Calculated properties

When Pt3SSe4Te (Cm) (3 GPa) is calculated with r2SCAN+D3(BJ), the lattice constant a is 11.79 Å, the lattice parameter b is 3.744 Å, the lattice constant c is 8.182 Å, the mass density is 9.782 g cm⁻³, the mean NN distance is 2.487 Å and the shortest bond length from Se to its first coordination sphere is 2.504 Å.

When Sc2AlInN4 (Imma) (Imma order with 62% unlike pairs) is calculated with PET-MAD-S 1.6 (machine-learned potential), the volume is 11 Å^3/atom.

When Hg2Te3Zn (Imm2) (+0.75% (010) biaxial strain) is calculated with LDA (remark: without LO-TO splitting), the maximum zone-center phonon frequency (no LO-TO splitting) is 180 cm⁻¹.

We ran PET-OMAD-S (machine-learned potential) on ST12 germanium and found that its volume is 20 Å^3/atom. Experiment gives it a volume of 20.45 Å³/atom (diffraction).

We ran PBE on Ca2ZnN2 (I4/mmm) (-1.2% uniaxial strain along [110]) (remark: doubtful) and found that its average high-frequency dielectric constant is 6.324 and its directionally averaged long-wavelength refractive index is 2.515.

When C2SiZr (R3m) (fixed TiSiC2 cell) is calculated with PBEsol (remark: doubtful), the average high-frequency dielectric constant is 15.71 and the directionally averaged long-wavelength refractive index is 3.963.

We ran PBEsol on Al2HfMgO6 (P-3m1) and found that its volume is 11 Å^3/atom.

When ordered In0.5GaAl0.5O3 (Cm) (-2% [001] uniaxial strain) is calculated with LDA, the CBM effective mass is 0.24 m₀.

When CsK2O8ScV2 (P-3m1) (-1% [11-20] uniaxial strain) is calculated with PET-OMat-S+D3(BJ) (machine-learned potential), the volume is 16 Å^3/atom.

We ran HSE03 on ScBiO3 (Cc) and found that its computed VBM–CBM gap is 3.6 eV.

We ran SevenNet-0 (machine-learned potential) on CoFeMn2 (P4/mmm) (remark: without LO-TO splitting) and found that its maximum zone-center phonon frequency (no LO-TO splitting) is 253 cm⁻¹.

When Ba2TiZrO6 (P4mm) is calculated with PBEsol, the mass density is 6.130 g cm⁻³, the mean NN distance is 2.139 Å, the lattice constant a is 5.747 Å, the lattice constant c is 4.180 Å and the mean distance between the zirconium site and the 6 closest atoms is 2.095 Å.

We ran PBE+D3(BJ) on a two-dimensional crystal of Pt2S3Se3Ti and found that its mean NN distance is 2.451 Å, its distance between the outermost atomic planes is 12.92 Å, its lattice constant a is 3.592 Å and its mean distance between the titanium site and the 6 closest atoms is 2.516 Å.

When CoZrH3 (Cmcm) is calculated with LDA (remark: doubtful), the maximum local spin moment is 0.063 μB.

We ran rigid-ion Morse (force field) on Cu2O (Pn-3m) (+1.2% biaxial strain in the (111) plane) and found that its volume is 13 Å^3/atom. Experiment gives unstrained Cu2O (Pn-3m) a volume of 12.97 Å³/atom (diffraction).

We ran PBE on Mo3N4Nb (Pm-3m) and found that its volume is 10 Å^3/atom.